Crystal	Symmetry	Case	Functional	Average volume per atom [A^3/atom]	experimental value
BaSrPb2O6	Imm2	-	WC	15.7	-
GaScS3	P3m1	1.5 GPa	PBE+D3(BJ)	20.3	-
MgCl2	P4_2/mnm	-1% (001) biaxial strain	PBE+D3	22.3	unstrained MgCl2 (P-3m1): volume = 22.68 Å³/atom (diffraction)
In2AsSb	P-4m2	-	r²SCAN	31.8	-
SnNiCuAg	F-43m	+0.5% (001) biaxial strain	PET-MAD-S 1.6 (machine-learned potential)	15.0	-
ZrW2HfSi4	Pm	-	r²SCAN	15.7	-
W2SeTe3	C2/m	-	rev-vdW-DF2	24.4	-
Nb	Im-3m	-	PET-OMat-S (machine-learned potential)	18.3	volume = 17.98 Å³/atom (diffraction)